DFT results

[r2SCAN+rVV10] NiTeSe [P3m1], Fe substituting for Ni, 1-in-9 replacement: density of electronic states g(E) within roughly 0.4 eV on either side of the Fermi level = 0.484 states/eV per atom, spin polarisation near the Fermi level = -3.52 %, maximum site-projected spin moment = 2.654 μB
[GGA-PBEsol] ordered W₀.₅Mo₀.₅Te₂, As substituting for Te (site 4 of 4) in a sheet, x_As = 12.5%: density of electronic states g(E) within roughly 0.4 eV on either side of the Fermi level = 0.348 states/eV per atom
[SCAN] CuAu₃ [Pm3̄m], Zn substituting for Cu, 1-in-8 replacement: density of electronic states g(E) within roughly 0.4 eV on either side of the Fermi level = 0.292 states/eV per atom
[GGA-PBEsol] D03 LaMg₃, Ca substituting for La, 1-in-8 replacement (remark: doubtful): density of electronic states g(E) within roughly 0.4 eV on either side of the Fermi level = 0.507 states/eV per atom
[PW91] Ti4AlSi4Ge3 [C2]: density of electronic states g(E) within roughly 0.4 eV on either side of the Fermi level = 0.456 states/eV per atom, ΔH_mix relative to TiSiGe (Fdd2) and TiAlSi (Fdd2) = -11.27 meV/atom
[PBE+D3(BJ)] NbMoS4 [R3m], neutral Nb vacancy, 24-atom cell: density of electronic states g(E) within roughly 0.4 eV on either side of the Fermi level = 0.290 states/eV per atom
[LDA] Cr₃Si [Pm3̄n], vanadium substituting for Cr, 1-in-24 replacement: density of electronic states g(E) within roughly 0.4 eV on either side of the Fermi level = 0.660 states/eV per atom
[GGA-PBE] bcc Fe [Im3̄m], substitutional Co impurity, 1-in-32 replacement: density of electronic states g(E) within roughly 0.4 eV on either side of the Fermi level = 0.901 states/eV per atom, spin polarisation near the Fermi level = 26.64 %, total spin magnetic moment of the cell = 70.82 μB, maximum site-projected spin moment = 2.289 μB
[rSCAN] Pt₃PdSi₄ [Amm2], Co substituting for Pt (site 2 of 2), x_Co = 16.7%: density of electronic states g(E) within roughly 0.4 eV on either side of the Fermi level = 0.140 states/eV per atom
[LDA] CuInSSe [P3m1]: density of electronic states g(E) within roughly 0.4 eV on either side of the Fermi level = 0.225 states/eV per atom
[SCAN] B20 NiSi [P213], Al substituting for Ni, 25% Al: density of electronic states g(E) within roughly 0.4 eV on either side of the Fermi level = 0.373 states/eV per atom
[GGA-PBEsol] Pb₂La₃Ca₃ [R3̄m], neutral vacant La site, cell size N_atoms = 32: density of electronic states g(E) within roughly 0.4 eV on either side of the Fermi level = 0.886 states/eV per atom
[GGA-PBEsol] Si₆Ge₅Sn [P3m1], Al substituting for Si (site 3 of 6), x_Al = 16.7%: density of electronic states g(E) within roughly 0.4 eV on either side of the Fermi level = 0.148 states/eV per atom
[r²SCAN] L12 PtAu3 [Pm-3m]: density of electronic states g(E) within roughly 0.4 eV on either side of the Fermi level = 0.413 states/eV per atom, polycrystalline shear modulus in the Voigt-Reuss-Hill approximation = 19.57 GPa, Young's modulus E in the Hill approximation = 56.67 GPa, mixing enthalpy (reference states: Pt and Au, both in space group Fm3̄m) = 32.65 meV/atom, Poisson's ratio (Hill) = 0.447, polycrystalline P-wave velocity = 3.268 km s⁻¹
[WC] C15 TiCo2 [Fd-3m]: density of electronic states g(E) within roughly 0.4 eV on either side of the Fermi level = 1.372 states/eV per atom
[RPBE] fcc Ni: density of electronic states g(E) within roughly 0.4 eV on either side of the Fermi level = 1.510 states/eV per atom, spin polarisation near the Fermi level = -70.40 %, maximum site-projected spin moment = 0.664 μB; vs experimental value: ordered moment 0.62 μB (for Ni, neutron scattering)
[rSCAN] NiCoSi₄ [Pmmn], neutral interstitial N, cell size N_atoms = 24: density of electronic states g(E) within roughly 0.4 eV on either side of the Fermi level = 0.157 states/eV per atom
[GFN1-xTB (tight binding)] Nb₃S₄ [P6₃/m]: density of electronic states g(E) within roughly 0.4 eV on either side of the Fermi level = 0.746 states/eV per atom
[GGA-PBE] Co₆WTi [P4/mmm], Hf substituting for Ti, 1-in-4 replacement: density of electronic states g(E) within roughly 0.4 eV on either side of the Fermi level = 1.081 states/eV per atom
[GGA-PBEsol] AgAu [P6̄m2] (remark: doubtful): density of electronic states g(E) within roughly 0.4 eV on either side of the Fermi level = 0.312 states/eV per atom
[GGA-PBEsol] TaTiC₂ [P4/mmm], Nb substituting for Ti, 1-in-8 replacement: density of electronic states g(E) within roughly 0.4 eV on either side of the Fermi level = 0.299 states/eV per atom
[r²SCAN] ordered Si₀.₅Sn₀.₅ [R3m], Sb substituting for Sn (site 4 of 5), x_Sb = 20% (remark: doubtful): density of electronic states g(E) within roughly 0.4 eV on either side of the Fermi level = 0.322 states/eV per atom
[GGA-PBEsol] ordered Zr₀.₄Ti₀.₆ [Cm], Nb substituting for Ti (site 2 of 6), 1-in-18 replacement (remark: doubtful: the average over energy may be far from the value at the Fermi level itself, and can even change the other way): density of electronic states g(E) within roughly 0.4 eV on either side of the Fermi level = 1.314 states/eV per atom
[GGA-PBE] Si₅C₃Ge₂ [Cm], Al substituting for Si (site 2 of 5), 1-in-15 replacement: density of electronic states g(E) within roughly 0.4 eV on either side of the Fermi level = 0.180 states/eV per atom